According to WC, Ni2FeMn in Pmmm has a N(E) within ~0.2 eV of E_F of 1.837 states/eV per atom, an average Fermi velocity of 1.471 10⁵ m/s, a spin polarization near E_F of 2.46 % and a maximum spin magnetic moment on a single atom of 3.084 μ_B.
According to DFT (PBEsol), a neutral Zn vacancy in CdZnSe2 in P-4m2 (under +3% of biaxial strain in the (001) plane, 32-atom cell, from the pure elements) has a formation energy E_f of 3.3 eV.
At the DFT-LDA level, the (010) face of B4N3P in Cm (4.1 Å thin film) (remark: doubtful: it includes the strain energy of another functional's geometry) shows a γ_surf of 1.5 J/m².
According to HSE06 hybrid DFT, AlGa5PAs5 in P3m1 has a computed widest gap in the density of states around E_F of 1.339 eV and a computed energy gap between occupied and unoccupied states of 1.339 eV.
At the PET-OMat-S (machine-learned potential) level, HfY in C2/m shows a mixing enthalpy (reference states: Y and Hf, both in space group P63/mmc) of 139.4 meV atom⁻¹.
At the PBE0@PBE level, a sheet of GeS in R3m (1 layer) shows a computed E_g of 4.0 eV. Measurements on GeS (Pnma) find a band gap of 1.6 eV (nanostructure, 60 layers, absorption edge).
At the DFT (PBE) level, Ni2ScLuSb2 in R3m (remark: doubtful: it includes the strain energy of another functional's geometry) shows a heat of formation of -0.8 eV per atom.
According to HSE06+D3(BJ), sulfur incorporated on the iodine sublattice (next to 6 Na) in ordered K0.25Na0.75I in Pm-3m (sublattice concentration 1/16) (remark: doubtful: differences from other cells or methods may come from unequal k-meshes, smearings or other settings) has a computed widest gap in the density of states around E_F of 3.036 eV and a computed energy gap between occupied and unoccupied states of 1.411 eV.
At the r2SCAN meta-GGA level, MgHg2Te3 in I-4m2 shows a hole eff. mass (directional harmonic avg.) of 0.131 mₑ.
At the DFT-LDA level, a two-dimensional crystal of W3S4Se2 in Cm (4-layer stack) (remark: doubtful) shows a valence band maximum below the vacuum level of 4.3 eV.
At the DFT (PBEsol) level, the (11-20) face of LaLi4Rb in P6/mmm (7.8 Å thin film) (remark: doubtful) shows a N(E) within ~0.2 eV of E_F of 0.815 states/eV per atom.
At the r2SCAN meta-GGA level, the (110) face of IrNbTa2 in Fm-3m (9.0 Å thin film) shows a γ_surf of 2.7 J/m².
At the DFT (PBEsol) level, rhombohedral bismuth in R-3m shows a cell volume per atom of 34 Å3/atom. As measured, Bi (R-3m) has a volume of 35.38 Å³/atom (diffraction).
According to r2SCAN meta-GGA, phosphorus incorporated on the tin sublattice (next to 1 Si and 3 Sn) in ordered Sn0.4Si0.6 in C2/m (sublattice concentration 1/12) has a N(E) within ~0.4 eV of E_F of 0.152 states/eV per atom.
At the DFT-LDA level, the (001) face of perovskite sodium magnesium fluoride in Pnma (5.4 Å thin film) shows an electron affinity χ of 2.6 eV.
At the DFT (PBEsol) level, tin incorporated on the indium sublattice in InCu2ScO4 in P-3m1 (-1% biaxial strain in the (0001) plane, 1/4 doping) shows a substitutional energy of 0.7 eV.
According to DFT (PBE), Al4As2PSb in Cm has a mean bond length at the As site for 4-fold coordination of 2.494 Å and a mean bond length at the P site for 4-fold coordination of 2.436 Å.
According to rev-vdW-DF2, a two-dimensional crystal of 1T-ferrous chloride in P-3m1 (4-layer stack) has a N(E) within ~0.2 eV of E_F of 0.804 states/eV per atom, a spin polarization near E_F of -100 % and a maximum spin magnetic moment on a single atom of 3.498 μ_B.
At the optB88-vdW level, the (010) face of VTiHfN3 in Imm2 (4.4 Å thin film) (remark: doubtful: it includes the strain energy of another functional's geometry) shows a γ_surf of 1.6 J/m².
According to DFT (PBE), Cr substituting for Nb (12-fold site) in Nb3B4 in Immm (under -2% of biaxial strain in the (001) plane, 16.7% Cr) has a lattice parameter along the a axis of 3.085 Å, a b lattice parameter of 3.241 Å, a c of 14.05 Å, a mean dopant–neighbour distance over the 12 closest atoms of 2.413 Å and a relative change in mean atomic volume of -1.503 %.
At the DFT (PBE) level, NiFe2CrTi4 in R3m shows a N(E) within ~0.2 eV of E_F of 0.723 states/eV per atom, a shear modulus (VRH average) of 72.37 GPa, a VRH-averaged elastic modulus E of 191.0 GPa, a c11 of 266.4 GPa, a c12 of 126.5 GPa and a c13 of 135.7 GPa.
At the r²SCAN+D3(BJ)-ATM level, antimony incorporated on the tungsten sublattice in a sheet of WSeTe (sublattice concentration 1/12) shows a maximum spin magnetic moment on a single atom of 0.102 μ_B.
According to vdW-DF-cx, the (10-10) face of titanium carbide in P63/mmc (12.4 Å thin film) has a computed E_g of 0.0 eV.
According to DFT-LDA, the (100) face of Al5Ni2 in C2/m (8.9 Å thin film) (remark: doubtful: it includes the strain energy of another functional's geometry) has a γ_surf of 1.3 J/m².